Simulation summary

formula	symmetry	system	method	remark	highest-frequency Γ mode without LO–TO splitting [1/cm]	observed
wurtzite GaN	P63mc	+2% uniaxial strain along [1-100], other dimensions held	DFT (PBE)	without LO-TO splitting	641	unstrained GaN (P63mc): highest zone-centre phonon = 692 cm⁻¹ (300 K, inelastic x-ray scattering)
α-quartz SiO2	P3121, no. 152	-	DFT (PBE)	without LO-TO splitting	1138	highest zone-centre phonon = 1157 cm⁻¹ (1.5 K, infrared reflectivity fit)
CsCl-type BeTi	-	-	PET-OMat-S (machine-learned potential)	without LO-TO splitting	474	-
PtIn4	Im-3m, no. 229	-	DFT (LDA)	without LO-TO splitting	213	-
BaSrMgTeO6	F-43m, no. 216	-	DFT (PBEsol)	without LO-TO splitting	747	-
YLuO3	P3m1	on the lattice of LaLuO3	SevenNet-0 (machine-learned potential)	without LO-TO splitting	487	-
wurtzite MgO	P63mc	on the lattice of ZnO	BLYP+D3(BJ)	without LO-TO splitting	545	unstrained MgO (rocksalt, Fm-3m): highest zone-centre phonon = 396.5 cm⁻¹ (single crystal, 295 K, infrared reflectance)
NaNiFeAs2	I-4m2, no. 119	-	PET-OMat-S (machine-learned potential)	without LO-TO splitting	307	-
In3Ga2AlP6	C2, no. 5	in the In3Ga2AlAs6 lattice	DFT (PBEsol)	without LO-TO splitting	345	-
ordered Sn0.5GeSi1.5N4	Pm, no. 6	-	DFT (r2SCAN)	without LO-TO splitting	1027	-
ordered InSe0.5S0.5	P-3m1, no. 164	-	PET-OMAD-S+D3(BJ) (machine-learned potential)	without LO-TO splitting	288	-
HgB2ZrO6	R-3	-	MACE-MPA-0 (machine-learned potential)	without LO-TO splitting	1142	-
sinoite (Si2N2O)	-	-	MACE-MPA-0 (machine-learned potential)	without LO-TO splitting	1030	-
Mg2PCl	R3m, no. 160	ε_biax = +2.4% in the (0001) plane, all other strains zero	DFT (PBE)	without LO-TO splitting	383	-
B3 AlAs	-	at 2 GPa	DFT (PBEsol)	without LO-TO splitting	364	AlAs (zinc blende, F-43m) at ambient pressure: highest zone-centre phonon = 363 cm⁻¹ (Raman)
ordered AlAs0.5Sb0.5	R3m, no. 160	-1% biaxial strain parallel to (11-20)	DFT (PBE)	without LO-TO splitting	354	-